Simulation summary

crystal; symmetry; system; method; V/N [A^3/atom]; measured
Al2InGa3Sb6; P31m; -; MACE-MPA-0 (machine-learned potential); 30.8; -
CuO (copper(II) oxide); P4_2/mmc, no. 131; -; MACE-MPA-0 (machine-learned potential); 11.2; CuO (C2/c): volume = 10.11 Å³/atom (diffraction)
Sr3Nb2HfO9; P-3m1; -; DFT (PBEsol); 13.2; -
calcite-type AlBO3; R-3c; -; DFT (PBEsol); 8.0; volume = 7.91 Å³/atom (diffraction)
ZrNbN2; P-6m2, no. 187; -; DFT (PBE); 11.4; -
PtS2; Pa-3; -; rVV10; 17.7; PtS2 (P-3m1): volume = 18.26 Å³/atom (diffraction)
GaIn3Sb4; Amm2; -; DFT (PBEsol); 33.1; -
ScTaO4 (scandium tantalate); Cmc2_1, no. 36; -; SevenNet-l3i5 (machine-learned potential); 13.1; -
NiAgCaF6; P-31c, no. 163; -; PBE+U; 14.3; -
CuPt-ordered In0.5Ga0.5As; R3m, no. 160; -; DFT (PBE); 26.7; -
Li4NbO4; I4/m; -; MACE-MPA-0 (machine-learned potential); 11.0; -
ZnNaHBr2; Pmmm, no. 47; -; SevenNet-0 (machine-learned potential); 20.4; -
Au2Pb; Fd-3m; +1.6% biaxial strain in the (001) plane; PET-OMAD-S (machine-learned potential); 21.0; unstrained Au2Pb (Fd-3m): volume = 20.75 Å³/atom (diffraction)
Tl3AsSe3 (thallium arsenic selenide); R3m, no. 160; -; TPSS; 29.5; volume = 28.50 Å³/atom (diffraction)
AlScYN3; Imm2, no. 44; under 4 GPa pressure; DFT (PBE); 11.5; -
Sn2Li2C3; R3m, no. 160; under 4 GPa pressure; PBE+D3; 13.7; -